Within rev-vdW-DF2, MgPt2Co (C2/m) is found to have a net magnetic moment μ of 0.5 μB/atom. SrMgCo2Si2 (P-3m1) was studied in PBEsol, where its net magnetic moment μ equals 0.0 μB/atom. Au3Co2NiO6 (C2/m) was studied in HSE06 (remark: not the ground state), where its net magnetic moment μ equals 0.1 μB/atom. Within r2SCAN+rVV10, Co4Pt (Immm) is found to have a net magnetic moment μ of 1.6 μB/atom. Within PBEsol, Ni2PtAu9 (C2/m) is found to have a net magnetic moment μ of 0.0 μB/atom. Mn2GeSe4 (Cmmm) (in the Mn2SnSe4 lattice) was studied in r2SCAN+rVV10, where its net magnetic moment μ equals 0.0 μB/atom. CuAu-I-type MnPd (ε_biax = +1% in the (001) plane) was studied in PBEsol, where its net magnetic moment μ equals 0.0 μB/atom. Ba2V2Se2OF2 (I4/mmm) (+0.75% [100] uniaxial strain) was studied in PBEsol (remark: not the ground state), where its net magnetic moment μ equals 0.3 μB/atom. Within r2SCAN, Gd2O2Se (P-3m1) is found to have a net magnetic moment μ of 2.8 μB/atom. NiPtBr6 (R-3) was studied in PBEsol+SOC (remark: not the ground state), where its net magnetic moment μ equals 0.2 μB/atom. Cs2CoCl4F2 (I4/mmm) was studied in WC, where its net magnetic moment μ equals 0.1 μB/atom. TiTa2V3N6 (P3m1) (on the lattice of TiTa2Nb3N6) was studied in PBEsol, where its net magnetic moment μ equals 0.1 μB/atom. Cr5S4 (I4/m) (on the lattice of V5S4) was studied in PBEsol, where its net magnetic moment μ equals 0.2 μB/atom. Mo6CoCu (Pm-3) was studied in HISS, where its net magnetic moment μ equals 0.4 μB/atom. Within LDA, TiCu (P21/m) (in the TiPt lattice) is found to have a net magnetic moment μ of 0.1 μB/atom. Within r2SCAN, HfRh2Co (P4/mmm) is found to have a net magnetic moment μ of 0.6 μB/atom. Within PBEsol, MnFe2Si (Fm-3m) (+1.5% uniaxial strain along [001], other dimensions held) is found to have a net magnetic moment μ of 0.8 μB/atom. Experiment gives unstrained MnFe2Si (L21, Fm-3m) a saturation moment per atom of 0.44 μB (spontaneous magnetisation at 4.2 or 5 K). Within r2SCAN, Mg3VO4 (Cmmm) (remark: not the ground state) is found to have a net magnetic moment μ of 0.4 μB/atom. Within PBEsol, MnFe5 (P2/m) is found to have a net magnetic moment μ of 1.9 μB/atom. Within r2SCAN, Ti2FeIr2PdAl2 (P-4m2) (ε_biax = +1% in the (001) plane) is found to have a net magnetic moment μ of 0.1 μB/atom. Within r2SCAN+rVV10, RbScMnCl6 (P312) is found to have a net magnetic moment μ of 0.6 μB/atom. L12-ordered CoPt3 (+3.6% [110]/[001] shear strain) was studied in HSE06, where its net magnetic moment μ equals 0.8 μB/atom. Measurements on unstrained Co0.25Pt0.75 (Pm-3m) find a saturation moment per atom of 0.7 μB. Cs2MoF5 (P4/mmm) (ε_biax = +0.75% in the (001) plane) was studied in HLE17 (remark: not the ground state), where its net magnetic moment μ equals 0.4 μB/atom. Rh2Ni3 (I4/mmm) was studied in HSE06 (remark: doubtful: the cell isn't fully relaxed), where its net magnetic moment μ equals 1.1 μB/atom. Within r2SCAN+rVV10, Ni2RhAl (P4/mmm) (in the Pt2RhAl lattice) is found to have a net magnetic moment μ of 0.4 μB/atom. TiV (Cmmm) (in the TiNb lattice) was studied in LDA, where its net magnetic moment μ equals 0.0 μB/atom. Within HSE06, NiCN2 (P-6m2) (P = 8 GPa) is found to have a net magnetic moment μ of 0.0 μB/atom. Within HSE06, VPbO2 (R-3m) (+1% uniaxial strain along [1-100]) is found to have a net magnetic moment μ of 0.5 μB/atom. Within r2SCAN+rVV10, Fe3Ge (Fm-3m) (-1.2% [111] uniaxial strain) is found to have a net magnetic moment μ of 1.8 μB/atom. As measured, unstrained Fe3Ge (Fm-3m) has a saturation moment per atom of 1.323 μB (saturation magnetisation). HfMnRu2 (P4/mmm) (in the NbMnRu2 lattice) was studied in optB86b-vdW, where its net magnetic moment μ equals 0.8 μB/atom. Within TASK, CoCu2In (P4/mmm) (on the lattice of PdCu2In) is found to have a net magnetic moment μ of 0.5 μB/atom. Mn3FeRh2 (P4/mmm) was studied in LAK, where its net magnetic moment μ equals 2.6 μB/atom.